First-principles data

We ran r2SCAN+SOC on Cs4AuCl3 (space group #221) and found that its hole eff. mass (directional harmonic avg.) is 0.577 m0. When NaLiBeS2 (space group #46) is calculated with DFT (PBEsol), the formation enthalpy is -1.14 eV atom⁻¹. When 1T-SnS2 is calculated with HSE06+D3, the theoretical smallest direct gap is 2.834 eV. In the lab, it shows a smallest direct gap of 2.88 eV (optical measurement). When Li2CuGaF6 (space group C2/m) is calculated with TASK, the average electron effective mass is 0.92 m0. When Mg3Y2O6 (space group R3m) is calculated with r2SCAN meta-GGA, the theoretical electronic band gap is 2.75 eV. We ran vdW-DF-cx on Cs2LiInF6 (space group P-3m1) (+0.75% shear strain between [11-20] and [0001]) and found that its theoretical smallest direct gap is 5.746 eV. When ZnTe (space group F-43m) (+1.6% uniaxial strain along [111], other dimensions held) is calculated with r2SCAN meta-GGA (remark: without LO-TO splitting), the highest-frequency Γ mode without LO–TO splitting is 172 cm⁻¹. Measurements on unstrained ZnTe (F-43m) find a highest zone-centre phonon of 176.8 cm⁻¹ (inelastic neutron scattering at room temperature). When MgCrO4 (space group #141) is calculated with r2SCAN meta-GGA, the ρ is 3.451 g/cm³, the mean NN distance is 1.724 Å, the lattice constant a is 6.638 Å, the unit-cell edge length c is 6.129 Å and the average of the 8 shortest interatomic distances from the Mg site is 2.258 Å. When CoPdNi4 (space group #156) (ε_[11-20] = -1.2%, uniaxial) is calculated with HISS (remark: doubtful: the cell isn't fully relaxed), the mean atomic volume is 12.7 Å^3/atom. When CrTiHfN3 (space group #44) is calculated with WC, the net magnetization is 0.36 Bohr magnetons per atom. When CuBiS2 (space group Pnma) (at 1.5 GPa) is calculated with r2SCAN meta-GGA, the mean atomic volume is 21.5 Å^3/atom. In the lab, CuBiS2 (Pnma) at ambient pressure shows a volume of 21.81 Å³/atom (diffraction). We ran r2SCAN meta-GGA on La3PS2 (space group C2/m) and found that its lattice constant a is 7.284 Å, its b-axis length is 12.62 Å, its unit-cell edge length c is 4.210 Å, its ρ is 5.379 g/cm³, its mean NN distance is 2.961 Å and its average distance between S and its 6 nearest neighbours is 2.985 Å. We ran mTASK on AlSe (space group Fm-3m) and found that its near-Fermi-level density of states (DOS, window half-width ≈ 0.2 eV) is 0.398 states/eV per atom and its average Fermi velocity is 9.101 10⁵ m/s. When MoZn2Al (space group #123) (sheared by +3% between the [100] and [001] axes) is calculated with r2SCAN+rVV10, the theoretical electronic band gap is 0.00 eV. When Rb2TeO2F4 (space group C2/m) is calculated with r2SCAN meta-GGA (remark: doubtful), the hole eff. mass (directional harmonic avg.) is 4.601 m0. When C38-type MnAlGe (ε_[001] = +1%, uniaxial) is calculated with SevenNet-0 (machine-learned potential), the minimum optical phonon frequency ω_min at the Γ point (imaginary modes negative) is 88.23 cm⁻¹. When TiTa2Mo3 (space group #123) is calculated with optB86b-vdW, the mean atomic volume is 16.3 Å^3/atom. When Mo3TeS2Se3 (space group #8) is calculated with GFN1-xTB (tight binding) (remark: doubtful: it relaxed to a cell whose proportions differ from the given one's by over 8%), the bulk modulus is 58 GPa. We ran rev-vdW-DF2 on Mg2Zr2Ag (space group #139) and found that its near-Fermi-level density of states (DOS, window half-width ≈ 0.2 eV) is 0.628 states/eV per atom. When Ga4Se3S2 (space group C2/m) is calculated with BEEF-vdW, the formation enthalpy is -0.44 eV atom⁻¹. When SnGe7Si4 (space group #1) (ε_biax = +0.8% in the (001) plane) is calculated with DFT (PBEsol) (remark: without LO-TO splitting), the highest-frequency Γ mode without LO–TO splitting is 452 cm⁻¹. We ran SevenNet-l3i5+D3(BJ) (machine-learned potential) on Mg2Cd3S5 (space group Imm2) (+1% biaxial strain in the (100) plane) and found that its mean atomic volume is 24.2 Å^3/atom. When Nb8Ag (space group I4/mmm) (+1% biaxial strain in the (001) plane) is calculated with HSE06 hybrid DFT, the near-Fermi-level density of states (DOS, window half-width ≈ 0.2 eV) is 0.769 states/eV per atom, the elastic strain energy is 2.532 meV per atom and the average of the two in-plane principal stresses (tension taken as positive) is 2.147 GPa. When LaGe2NbO8 (space group I-4m2) is calculated with DFT (PBEsol), the elastic tensor component C33 is 398.1 GPa, the elastic tensor component C44 is 50.27 GPa, the νH is 0.341, the polycrystalline longitudinal elastic wave velocity vl is 6.795 km/s, the S-wave velocity of the polycrystalline material is 3.340 km/s and the θD^el is 479.1 K.